Calculated properties

## As$_{16}$S$_{17}$ (P2)
HSE06+D3 results
V/N: 24 A^3/atom

## K5Sc3F14 (P4/mnc)
r2SCAN results
V/N: 16 A^3/atom

## MnAl$_3$ (P4$_2$/mnm)
r2SCAN results
V/N: 16 A^3/atom

## Ba2InOsO6 (Fm-3m)
HSE06 results
V/N: 14 A^3/atom

## Y$_2$SeS$_2$ (Pnma)
r²SCAN+rVV10 results
V/N: 22 A^3/atom

## Ca$_3$Bi$_2$Te$_6$ (R$\bar{3}$m)
r²SCAN+U results
V/N: 34 A^3/atom

## Ti$_3$Zn$_2$Ga (Cmmm)
r2SCAN results
V/N: 15 A^3/atom

## Cs$_2$ZnTe$_2$ (Ibam)
r²SCAN+rVV10 results
V/N: 42 A^3/atom

## Mg$_2$Cu$_3$Zn (R$\bar{3}$m)
r2SCAN results
V/N: 14 A^3/atom

## Y$_2$MgZrO$_6$ (P2$_1$/c)
r2SCAN results
V/N: 12 A^3/atom

## 2H-YCuO$_2$
r2SCAN results
V/N: 15 A^3/atom

## chalcopyrite copper gallium diselenide
r²SCAN+rVV10 results
V/N: 22 A^3/atom
measured: volume 21.76 Å³/atom (293 K, diffraction)

## chalcopyrite silver indium sulfide
r2SCAN results
V/N: 25 A^3/atom
measured: volume 24.16 Å³/atom (diffraction)

## Mg3FeO4 (I4/mcm)
r²SCAN+U results
V/N: 10 A^3/atom

## Ti$_6$GaC$_4$ (Cmcm)
r2SCAN results
V/N: 12 A^3/atom

## magnesium chromate (MgCrO$_4$) (C2/m)
r2SCAN results
V/N: 12 A^3/atom
measured: volume 12.47 Å³/atom (diffraction)

## quadruple perovskite LaCu$_3$Ru$_4$O$_{12}$
r2SCAN results
V/N: 10 A^3/atom

## iron(II) oxide (FeO) (C2/c)
r²SCAN+U results
V/N: 10 A^3/atom
measured: FeO (R-3m): volume 10.05 Å³/atom (10 K, diffraction)

## NaAgCdSe2 (P2/m)
r2SCAN results
V/N: 24 A^3/atom

## MgCoGe (P4/nmm)
PBEsol results
V/N: 15 A^3/atom

## Cu$_2$FeI$_4$ (I$\bar{4}$2m)
HSE06 results
V/N: 33 A^3/atom

## Cu$_2$GaS$_3$ (Cc)
r²SCAN+rVV10 results
V/N: 18 A^3/atom

## Cr$_5$Si (Cmmm)
PBEsol results
V/N: 11 A^3/atom

## cavoite (CaV$_3$O$_7$)
r²SCAN+U results
V/N: 13 A^3/atom
measured: volume 13.00 Å³/atom (212 K, diffraction)